Simulation summary

crystal & symmetry & case & theory & remark & volume [Å³ per atom] & experiment \\
\hline
Y$_3$ScO$_6$ & R-3 & +1% strain applied along the [11-20] axis & DFT-PBEsol & - & 13.9 & - \\
half-Heusler LiZnP & - & -1% (111) biaxial strain & DFT-PBEsol & - & 14.9 & unstrained LiZnP (F-43m): volume 16.08 Å³/atom (diffraction) \\
ScAgSe$_2$ & P-3m1 & - & BEEF-vdW & - & 22.7 & - \\
Rb$_3$TlCl$_4$ & I4/mmm & - & r2SCAN+D3(BJ)-ATM & - & 34.7 & - \\
LaYV$_2$O$_8$ & I-4m2 & - & PET-OMat-S (machine-learned potential) & - & 14.7 & - \\
NaBeP & P6$_3$/mmc & - & DFT (LDA) & - & 16.2 & - \\
Ti$_2$InN & C2/m & - & SG4 & - & 14.1 & - \\
HfBaSiO5 & C2/c, No. 15 & - & SevenNet-0+D3(BJ) (machine-learned potential) & - & 14.3 & - \\
NaSnH & Ama2 & - & DFT-PBEsol & - & 21.0 & - \\
NaLaVO$_4$ & P4/nmm & -0.75% strain applied along the [001] axis & HSE12 & not the ground state & 12.7 & - \\
AuBiOTe & Cmme & - & PBEsol+D3(BJ) & - & 20.4 & - \\
KCuCl$_2$ & I-42d & - & DFT (r2SCAN) & - & 24.0 & - \\
Cd$_2$HgS$_2$Te & P3m1 & - & DFT-PBEsol & - & 27.8 & - \\
B20 NiSi & - & -2.4% strain applied along the [001] axis & hybrid DFT (HSE06) & - & 11.1 & unstrained NiSi (Pnma): volume 12.15 Å³/atom (diffraction) \\
CSiGe$_2$ & Pmm2 & - & DFT (LDA) & - & 15.5 & - \\
IrNiCu & I4mm & at 10 GPa & r2SCAN+SOC & - & 11.7 & - \\
CoV & Pm-3m & - & DFT-PBEsol & - & 11.7 & - \\
AlSiS & C2/m & - & optPBE-vdW & - & 22.1 & - \\
Rb2Ag2SeTe & P-6m2 & -2% biaxial strain in the (10-10) plane & r2SCAN+SOC & - & 31.3 & - \\
Li$_2$TlAlSe$_4$ & I-4 & -1% (001) biaxial strain & PBEsol+D3(BJ) & - & 23.7 & - \\
SrMgO$_2$ & P4/nmm & - & vdW-DF3-opt2 & - & 13.7 & - \\
Cu$_2$CdPbTe$_4$ & I-42m & - & DFT (r2SCAN) & - & 31.1 & - \\
ZrS & P4/nmm & -1.6% biaxial strain in the (110) plane & optB88-vdW & - & 17.6 & unstrained ZrS (P4/nmm): volume 19.88 Å³/atom (diffraction) \\
A15 V$_3$Pb & - & - & DFT-PBEsol & - & 15.2 & volume 15.04 Å³/atom (diffraction) \\
In$_3$SbSe$_2$ & I4/mmm & +1.6% strain applied along the [110] axis & hybrid DFT (HSE06) & - & 26.3 & - \\
Sc$_3$In$_2$N$_5$ & Immm & - & DFT-PBEsol & - & 11.7 & - \\
SiGe & Iba2 & - & HISS & - & 19.2 & - \\
BaGaAlS$_4$ & P4/nbm & - & PET-OMat-S (machine-learned potential) & - & 26.8 & - \\
CaThI$_6$ & C2/m & - & r2SCAN+D4 & - & 45.2 & - \\
CaIn$_2$Sb & C2/m & - & hybrid DFT (HSE06) & - & 27.3 & - \\
CuGe$_2$P$_3$ & Cm & - & hybrid DFT (HSE06) & - & 19.2 & - \\
BaSrTe$_2$ & R3m & - & DFT-PBEsol & - & 38.9 & - \\